Hg<sub>2</sub>GeSiP<sub>4</sub> (I-4); HSE06; mean atomic volume: 21.7 Å^3/atom
GdAg4Ir3(SO4)8 (C2/m); r2SCAN (remark: the magnetic order is undecided); net spin moment: 0.15 μB/atom
Pd<sub>6</sub>B (C2/c); r2SCAN+rVV10; calculated band gap E<sub>g</sub>: 0.00 eV
Ni<sub>4</sub>MnRe<sub>2</sub>As<sub>4</sub>TeO<sub>26</sub> (P3); r2SCAN+U+rVV10; calculated direct gap E<sub>g</sub>^dir: 2.63 eV; calculated fundamental gap including spin–orbit effects: 2.47 eV
Cu<sub>2</sub>FeS<sub>3</sub> (Imm2); r2SCAN; modulus of rigidity (G): 21 GPa; E: 59 GPa
Ca<sub>7</sub>PtGa<sub>16</sub>Se<sub>16</sub>S<sub>16</sub> (P2); PBEsol; mean atomic volume: 22.9 Å^3/atom
neodymium aluminum oxide(11-20) surface (R-3c); the study of adsorption in HSE06 (starting from r2SCAN's structures); E<sub>ads</sub> of OH (HSE06): 1.36 eV
Lu<sub>7</sub>AgGe<sub>4</sub>O<sub>20</sub>(011) surface (P1); r2SCAN; surface energy γ: 1.10 J/m^2
Ca<sub>4</sub>Pt<sub>3</sub> (I-43d); r2SCAN; calculated density: 7.47 g/cm^3; cohesive energy of the solid: 4.50 eV/atom; N(E<sub>F</sub>): 0.348 per eV per atom
Ru<sub>4</sub>IrSi<sub>5</sub> (R-3m); r2SCAN; calculated density: 9.75 g/cm^3; energy above the convex hull of competing phases: 108 meV atom⁻¹; cohesive energy of the solid: 6.13 eV/atom; N(E<sub>F</sub>): 0.49 per eV per atom
alpha-cupric nitrate(010) surface; r2SCAN+U+rVV10; VBM depth below vacuum: 7.85 eV
BaLa<sub>2</sub>O<sub>4</sub> (R-3m); HSE06; calculated band gap E<sub>g</sub>: 4.40 eV
Cs6PdI4 (R-3c); r2SCAN+rVV10; calculated density: 4.11 g/cm^3; energy above the convex hull of competing phases: 65 meV atom⁻¹; cohesive energy of the solid: 2.61 eV/atom
LiScRh<sub>4</sub>Ga<sub>2</sub>(10-11) surface (R-3m); r2SCAN; surface energy γ: 1.92 J/m^2
Y8Rh3Pd21 (Fm-3m), interstitial B; r2SCAN; E<sub>b</sub> of one added B atom: 3.08 eV; relaxation volume of one B interstitial: 4.7 Å3; B-induced change in net cell magnetic moment (one atom added): 2.72 Bohr magnetons
palmierite-type strontium orthovanadate; HSE06; calculated direct gap E<sub>g</sub>^dir: 5.48 eV; vs lab value: band gap 3.45 eV (powder, 295 K, UV-visible diffuse reflectance)
LaNb<sub>7</sub>Cr<sub>16</sub> (P-43m); r2SCAN; net spin moment: 0.00 μB/atom
Ba<sub>7</sub>SrTi<sub>8</sub>O<sub>24</sub>(100) surface (I4mm); band alignment in G0W0 (on r2SCAN's bands) (remark: about 1.1 eV more on a face of like energy); ionisation energy of the most stable surface (G₀W₀): 6.41 eV; EA (G0W0): 2.89 eV
AgCr<sub>2</sub>F<sub>7</sub>(010) surface (Pnma); r2SCAN; surface energy γ: 0.45 J/m^2
NaMo<sub>3</sub>N<sub>4</sub> (P-3m1); r2SCAN; net spin moment: 0.00 μB/atom
Os<sub>5</sub>B<sub>6</sub> (P6<sub>3</sub>/mmc); r2SCAN; bulk modulus B<sub>0</sub>: 366 GPa
Ba<sub>3</sub>Ga<sub>4</sub>O<sub>9</sub> (P-1); HSE06; calculated direct gap E<sub>g</sub>^dir: 4.76 eV; calculated fundamental gap including spin–orbit effects: 4.69 eV; calculated density: 5.15 g/cm^3; energy above the convex hull of competing phases: -30 meV atom⁻¹
defect pyrochlore silver metaantimonate; r2SCAN; ΔH<sub>f</sub>: -1.14 eV/atom
Cu<sub>3</sub>Se<sub>2</sub> (Ia-3d), no spin; r2SCAN; calculated density: 6.69 g/cm^3; cohesive energy of the solid: 3.39 eV/atom; N(E<sub>F</sub>): 0.719 per eV per atom; vs lab value: Cu3Se2 (umangite, P-421m): density 6.604 g/cm³ (X-ray density)
LiMgOF (P-6m2); r2SCAN; ΔH<sub>f</sub>: -2.97 eV/atom
MgMnMo<sub>2</sub>O<sub>8</sub>(10-1) surface (C2/m); r2SCAN+U; VBM depth below vacuum: 7.19 eV
Nb<sub>3</sub>Fe<sub>3</sub>Si<sub>2</sub> (R-3m); r2SCAN; calculated density: 7.58 g/cm^3; energy above the convex hull of competing phases: 106 meV atom⁻¹; cohesive energy of the solid: 5.70 eV/atom; N(E<sub>F</sub>): 0.59 per eV per atom
Pd6Hg2B (Fm-3m); r2SCAN; bulk modulus B<sub>0</sub>: 155 GPa
Sc<sub>4</sub>Nb<sub>4</sub>F<sub>27</sub> (P-1); r2SCAN; calculated band gap E<sub>g</sub>: 0.29 eV
Ba<sub>4</sub>BiAuGa<sub>6</sub>Se<sub>10</sub>S<sub>6</sub> (Pm); r2SCAN; ε<sub>∞</sub> (r2SCAN): 6.41
Hg2P2Se6 (C2/c); r2SCAN+rVV10; net spin moment: 0.00 μB/atom
Ta7V7MoO37(TeO3) (Cm); r2SCANh; net spin moment: 0.00 μB/atom